We ran r2SCAN on the (010) face of silver copper sulfide (Cmcm) (slab thickness = 6.7 Å) and found that its specific surface energy is 0.41 J m-2. We ran PBEsol on a neutral F interstitial in cotunnite-type CaH2 (Pnma) (24-atom cell) (remark: doubtful) and found that its total magnetization of the cell is 0.002 Bohr magnetons and its maximum local spin moment is 0.000 Bohr magnetons. We ran HSE06 on $\mathrm{Sb_{W}}$ (next to 6 Se) in a sheet of W$_{4}$Se$_{7}$S (8.33% Sb-doped) (remark: doubtful) and found that its computed largest gap near E$_{F}$ is 0.454 eV, its total magnetization of the cell is 1 Bohr magnetons and its maximum local spin moment is 0.111 Bohr magnetons. When HfZrSi2 (Pmn21) is calculated with PBEsol, the density of states within about 0.4 eV of the Fermi energy is 0.291 states/eV per atom. We ran r2SCAN on PbHgS2 (R3m) (remark: doubtful: it includes the strain energy of another functional's geometry) and found that its formation energy from the elements is -0.35 eV atom⁻¹. We ran PBE on $\mathrm{Ba_{K}}$ (site 1 of 2) in KAuC$_{2}$N$_{2}$ (R$\bar{3}$) (1 in every 6 substituted) (remark: doubtful: the moment doesn't fit the electron count, so bands are partly filled on this k-mesh) and found that its total magnetization of the cell is 0.534 Bohr magnetons and its maximum local spin moment is 0.013 Bohr magnetons. When a sheet of 2H-WSSe (P63mc) (1 layer) is calculated with HSE06 (remark: doubtful), the ionisation energy is 5.47 eV. When C substituting for Al (next to 1 Al and 3 S) in Al2SeS (P-6m2) (1 in 16) is calculated with PBE+D3(BJ) (remark: doubtful), the total magnetization of the cell is 0.125 Bohr magnetons and the maximum local spin moment is 0.020 Bohr magnetons. When GaAl$_{4}$P$_{5}$ (I$\bar{4}$) is calculated with HSE06@PBE, the computed E$_{g}$ (direct) is 2.787 eV. When Pb$_{2}$MoWO$_{8}$ (I$\bar{4}$) is calculated with PBEsol, the electron effective mass is 1.08 m₀. We ran PBEsol on N substituting for O in BeO (P42/mnm) (12.5% N) and found that its lattice parameter along the a axis is 4.626 Å, its cell parameter along the c axis is 2.721 Å, its ⟨d⟩ from the doped site to its 4 NNs is 1.699 Å and its per-atom volume change ΔV/V$_{0}$ is 1.642 %. We ran PBE on KMg$_{4}$AsO$_{3}$ (P$\bar{6}$m2) and found that its mass density is 2.636 g/cm³, its mean nearest-neighbour (NN) spacing is 2.145 Å, its lattice parameter along the a axis is 6.585 Å, its cell parameter along the c axis is 4.349 Å and its average bond length from Mg to its 2 closest atoms is 1.951 Å. We ran LDA on the (11$\bar{2}$0) face of Cd$_{2}$SSe (P3m1) (slab thickness = 6.3 Å) and found that its E$_{vac}$ − E$_{CBM}$ is 4.20 eV. When the (110) face of NaPb (P4/mmm) (slab thickness = 7.1 Å) is calculated with PBE, the workfunction is 3.12 eV. We ran PET-OMat-S (machine-learned potential) on Na$_{3}$LiBr$_{2}$Cl$_{2}$ (Cmm2) and found that its modulus of rigidity (Hill average) is 3.59 GPa, its polycrystalline Young's modulus (Hill) is 10.03 GPa, its max. Γ phonon freq. (computed cell) is 291.6 cm-1, its enthalpy of mixing ΔH$_{mix}$ from the P$\bar{4}$3m end members Na$_{3}$LiBr$_{4}$ and Na$_{3}$LiCl$_{4}$ is 2.778 meV per atom, its Poisson's ratio (Hill) is 0.399 and its polycrystalline longitudinal elastic wave velocity v$_{l}$ is 3.189 km s⁻¹. We ran PBEsol on $\mathrm{Sn_{As}}$ (next to 1 Al and 3 In) in InAlAs$_{2}$ (R3m) (25% Sn-doped) (remark: doubtful) and found that its total magnetization of the cell is 0.253 Bohr magnetons and its maximum local spin moment is 0.151 Bohr magnetons. We ran vdW-DF-cx on HfZrTiGeO$_{8}$ (P222) (remark: doubtful) and found that its hole effective mass m$_{h}$* harmonically averaged over directions is 2.466 m₀. When ScGaBi2O6 (R3) is calculated with PBE, the incompressibility is 98 GPa. We ran SCAN on molybdenum trioxide-II and found that its computed E$_{g}$ (direct) is 2.944 eV. In experiments on MoO3 (orthorhombic alpha-MoO3, Pnma), the smallest direct gap is 3.2 eV (nanostructure, diffuse reflectance spectroscopy). When an ultrathin sheet of Sc$_{3}$Sb$_{2}$AsSe$_{3}$Te$_{6}$ is calculated with PW91 (remark: doubtful: it includes the strain energy of another functional's geometry), the enthalpy of mixing from the two-dimensional end members ScSbSeTe$_{2}$ and ScAsSeTe$_{2}$ of the same structure type is -0.470 meV per atom. When the (100) surface of LiBiSeTe (Pmn21) (6.7 Å film) is calculated with LDA (remark: doubtful: it includes the strain energy of another functional's geometry), the specific surface energy is 0.46 J m-2. We ran PBE+D3(BJ) on an ultrathin sheet of VNbS$_{4}$ (Pm) (1 ML) and found that its mean nearest-neighbour (NN) spacing is 2.393 Å, its height difference Δz between the highest and lowest atoms is 3.110 Å, its lattice parameter along the a axis is 3.241 Å and its b is 5.603 Å. We ran r2SCAN on Al2BP3 (Pm) (remark: doubtful: it includes the strain energy of another functional's geometry) and found that its formation energy from the elements is -0.44 eV atom⁻¹. We ran PBE on Co substituting for Cu (12-fold site) in Cu2Sb (P4/nmm) (under -1.5% of biaxial strain in the (001) plane, 1 in 16) (remark: doubtful) and found that its total magnetization of the cell is 0.671 Bohr magnetons and its maximum local spin moment is 0.603 Bohr magnetons.